First-principles data

Compound; Symmetry; Case; Method; Result; measured
B2CaRu3; P6/mmm; -; r²SCAN; net spin moment 0.28 μ_B/atom; -
HgLa3NaO6; R-3c; -; r2SCANh; ΔEf -2.71 eV per atom; -
RbSe4V2; Pnnm; -; r2SCAN+rVV10; atomic volume 25.0 Å³/atom; -
CTaW; P21212; spin-restricted; r²SCAN; "shear elastic modulus 170 GPa; Young's modulus E 434 GPa"; -
B2F7Na; C2; -; DD-r2SCANH; computed band-gap energy 15.90 eV; -
beta-ITe; C2/m; -; r2SCAN+rVV10; atomic volume 39.6 Å³/atom; volume = 37.97 Å³/atom (diffraction)
Fe6Ge2Sn4Y; P6/mmm; -; r²SCAN; "crystallographic density Dx 8.09 g/cm^3; formation energy with respect to competing phases 47 meV atom⁻¹; energy of cohesion 4.22 eV per atom; D(EF) 0.45 per eV per atom"; -
LuO8V2Y; I-4m2; -; r²SCAN; net spin moment 0.00 μ_B/atom; -
Sr3Fe2O5I2; I4/mmm; -; r2SCAN+U; "max. atomic moment 3.75 Bohr magnetons; net magnetization 0.00 T; lowest energy among non-FM spin configurations, referenced to FM -285 meV per magnetic atom"; -
CsTlNiF6; F-43m; -; r2SCAN+U; net spin moment 0.00 μ_B/atom; -
CeZr2Si2H; P4/mmm; -; PBE; "max. atomic moment 0.57 Bohr magnetons; net magnetization 0.00 T; abs((N_↑ − N_↓)/(N_↑ + N_↓)) at EF 0.0 %; lowest energy among non-FM spin configurations, referenced to FM -1 meV per magnetic atom"; -
BO4Sb; I41/a; -; r²SCAN; net spin moment 0.00 μ_B/atom; -